DFT results

Er3Ni2Al2Si2 (Amm2) / GGA-PBEsol / average volume per atom: 17.2 Å³/atom
FeSnO2F2 (Pmn2_1) / r²SCAN+U / average volume per atom: 12.2 Å³/atom
MgWNi6 (P4/mmm) / r²SCAN / average volume per atom: 11.6 Å³/atom
KTlPo (F-43m) / GGA-PBE / average volume per atom: 47.0 Å³/atom
Mn3Ni3SbAs2 (I-4m2) / r²SCAN / average volume per atom: 15.5 Å³/atom
GdUPt2 (Amm2) / r²SCAN / average volume per atom: 22.7 Å³/atom
Pb4O(SO4)3 (I-4) / GGA-PBE / average volume per atom: 14.9 Å³/atom
CsMnCl4 (R-3) / r²SCAN / average volume per atom: 30.1 Å³/atom
V3Mo3SnSi (R3) / GGA-PBE / average volume per atom: 14.9 Å³/atom
K2ZrSe3 (Cmc2_1) / GGA-PBE / average volume per atom: 33.7 Å³/atom
LaZnNS (P3m1) / r²SCAN+rVV10 / average volume per atom: 19.3 Å³/atom
Rb2K4Kr3Te3 (I4/mmm) / r²SCAN / average volume per atom: 38.9 Å³/atom
Sr2NF (Fd-3m) / r²SCAN / average volume per atom: 18.8 Å³/atom
La2AgRuO6 (P21/c) / r²SCAN / average volume per atom: 13.8 Å³/atom
Bi2Ge7Te10 (R-3m) / r²SCAN+rVV10 / average volume per atom: 28.4 Å³/atom
Cr3Ni (Pm-3m), ISPIN = 1 / r²SCAN / average volume per atom: 11.1 Å³/atom
NaBeAs (P4/nmm) / r²SCAN / average volume per atom: 17.2 Å³/atom [measured: NaBeAs (P63/mmc): volume 18.85 Å³/atom (diffraction)]
K2NiCl6 (Fm-3m) / r²SCAN+rVV10 / average volume per atom: 23.5 Å³/atom
Li6Cd3As4 (R3m) / r²SCAN / average volume per atom: 18.7 Å³/atom
KAuO2 (Cmcm) / r²SCAN+rVV10 / average volume per atom: 16.4 Å³/atom [measured: KAuO2 (Pmmm): volume 15.75 Å³/atom (diffraction)]
MnAl3O6 (P1) / r²SCAN+U / average volume per atom: 8.9 Å³/atom
BiTeCl (P6_3mc) / r²SCAN+rVV10 / average volume per atom: 33.0 Å³/atom
NaUO2Cl2 (Amm2) / r²SCAN / average volume per atom: 23.7 Å³/atom
GdMgN2 (R-3m) / GGA-PBE / average volume per atom: 13.2 Å³/atom